Calculated properties

| Formula | Space group | Case | Theory | Remark | Result | measured |
|---|---|---|---|---|---|---|
| C4HfNbTa2 | #160 | - | DFT (PBEsol) | - | atomic volume 11.3 Å³/atom | - |
| TaNbO5 | Pm | - | HSE06@PBE | - | calculated band-gap energy 3.65 eV | - |
| Al4SSeTe2 | #143 | - | HSE06@PBE | - | calculated band-gap energy 1.48 eV | - |
| Al2GeNa2Si | #99 | - | DFT (PBE) | - | near-Fermi-level density of states (DOS, window half-width ≈ 0.2 eV) 0.157 states/eV per atom | - |
| InN4ScY2 | #66 | - | DFT (r2SCAN) | - | atomic volume 13.4 Å³/atom | - |
| TaNbN2 | P-6 | - | RPBE | - | near-Fermi-level density of states (DOS, window half-width ≈ 0.4 eV) 0.129 states/eV per atom | - |
| LiPtIn2 | Fm-3m | - | DFT (PBEsol) | - | near-Fermi-level density of states (DOS, window half-width ≈ 0.2 eV) 0.250 states/eV per atom; average Fermi velocity 10.91 10⁵ m/s | - |
| Se5V2 | #59 | - | LAK | doubtful: it includes the strain energy of another functional's geometry | ΔEf -0.26 eV atom⁻¹ | - |
| Ge6Mn20Nd3 | #225 | - | DFT (PBE) | - | atomic volume 14.9 Å³/atom | - |
| Ge3O8Pb5 | #8 | 1 GPa | DFT-LDA | - | hole conductivity effective mass (directional harmonic mean) 2.236 m₀ | - |
| SiO2 | Ima2 | +2% biaxial strain in the (001) plane | HSEsol | - | calculated band-gap energy 7.34 eV | unstrained SiO2 (phase not stated): band gap 9.0 eV (indirect) |
| 3C-SiC | F-43m | +3% biaxial strain in the (001) plane | HSE06@PBE | - | calculated band-gap energy 1.76 eV | unstrained SiC (3C, F-43m): band gap 2.4 eV (300 K) |
| rock-salt tin selenide | #225 | - | DFT (r2SCAN) | - | atomic volume 27.0 Å³/atom | volume 27.27 Å³/atom (diffraction) |
| tetranickel nitride | #215 | - | DFT (PBE) | - | atomic volume 10.8 Å³/atom | - |
| Ba3In2O6 | #139 | -2.4% (100) biaxial strain | CHGNet 0.3.0+D3(BJ) (machine-learned potential) | - | strain-induced change in total energy 6.317 meV atom⁻¹; mean in-plane stress (negative in compression) -2.696 GPa | - |
| FeNi | #166 | - | DFT (PBEsol) | - | unit-cell edge length a 2.477 Å; unit cell dimension c 12.24 Å; theoretical density 8.771 g/cm3; average nearest-neighbor distance ⟨dNN⟩ 2.477 Å; d_min(Ni–first shell) 2.477 Å; maximum distance from Ni to its first-shell neighbors 2.491 Å | FeNi (tetrataenite, P4/mmm): density 8.28 g/cm³ |
| NaMgAs | P4/nmm | +1.2% biaxial strain in the (001) plane | DFT (PBE) | - | strain-induced change in total energy 1.192 meV atom⁻¹; mean in-plane stress (negative in compression) 0.790 GPa | - |
| HfZrS3Se | P3m1 | +3.6% biaxial strain in the (0001) plane, other dimensions held | PBE+D3(BJ) | - | lowest zone-center optical phonon frequency (negative if imaginary) 23.21 cm-1 | - |
| ScHS2 | Cmc21 | +1.5% biaxial strain in the (010) plane | PBE+D3(BJ) | - | maximum distance from S to its first-shell neighbors 2.607 Å; out-of-plane strain ε⊥ for the (010) orientation -1.933 % | - |
| Mo3Nb | #123 | - | SevenNet-0 (machine-learned potential) | - | lowest zone-center optical phonon frequency (negative if imaginary) 89.13 cm-1 | - |
| germanium | #96 | uniaxially strained by +1.5% along [110], zero transverse strain | Tersoff (force field) | - | strain-induced change in total energy 1.315 meV atom⁻¹; uniaxial tensile stress (negative in compression) 1.285 GPa | - |
| Br6K2PbSn | #83 | 4 GPa | DFT-LDA | - | unit-cell edge length a 7.436 Å; unit cell dimension c 5.570 Å; theoretical density 4.763 g/cm3; average nearest-neighbor distance ⟨dNN⟩ 2.870 Å; K-site bond length averaged over the 8 nearest neighbours 3.482 Å | - |
| lithium niobate | #12 | - | DFT (r2SCAN) | - | atomic volume 12.1 Å³/atom | LiNbO3 (R3c): volume 10.62 Å³/atom (293 K, diffraction) |
| NiPdPtRu3 | #25 | - | DFT (PBE) | - | calculated band-gap energy 0.00 eV | - |
| TiWSi4 | Amm2 | -2.4% uniaxial strain along [001] | DFT (r2SCAN) | - | unit-cell edge length a 3.882 Å; b 3.382 Å; unit cell dimension c 12.58 Å; theoretical density 6.916 g/cm3; average nearest-neighbor distance ⟨dNN⟩ 2.551 Å; d_min(Ti–first shell) 2.621 Å | - |
| NaSe2Yb | #166 | uniaxial [1-100] strain of -2% | DFT (PBE) | - | strain averaged over the two transverse directions 0.501 % | - |
| Ge4SSeTe2 | - | ultrathin sheet, isotropic in-plane strain of +3% | DFT-LDA | - | hole conductivity effective mass (directional harmonic mean) 0.180 m₀; strain-induced change in total energy 15.56 meV atom⁻¹; average in-plane stress (tensile positive) 3.816 N/m | - |
| ScAlO3 | R32 | - | MACE-MPA-0+D3(BJ) (machine-learned potential) | - | B0 198 GPa | ScAlO3 (orthorhombic perovskite, Pnma): bulk modulus 232 GPa (298 K) |
| rutile-type iron(II) fluoride | - | uniaxial [001] strain of +1% | revPBE | doubtful | total magnetic moment per atom 1.33 μB/atom | FeF2 (amorphous): saturation moment per atom 1.3 μB (film, approximate; saturated at high field, below 21 K, magnetization) |
| WO3 | Cmcm | - | DFT (r2SCAN) | - | electron band mass 0.38 m₀ | WO3 (P21/c): electron mass 0.9 m_e (298 K, approximate value) |
| fluorite-type lanthanum dihydride | #225 | uniaxial [001] strain of +1.5% | PBE+D3(BJ) | - | near-Fermi-level density of states (DOS, window half-width ≈ 0.2 eV) 0.319 states/eV per atom; average Fermi velocity 5.064 10⁵ m/s; strain-induced change in total energy 0.535 meV atom⁻¹; uniaxial tensile stress (negative in compression) 0.831 GPa | - |
| Fe2CoPd | P4/mmm | +3% shear strain between [100] and [001] | DFT (r2SCAN) | - | total magnetic moment per atom 2.08 μB/atom | - |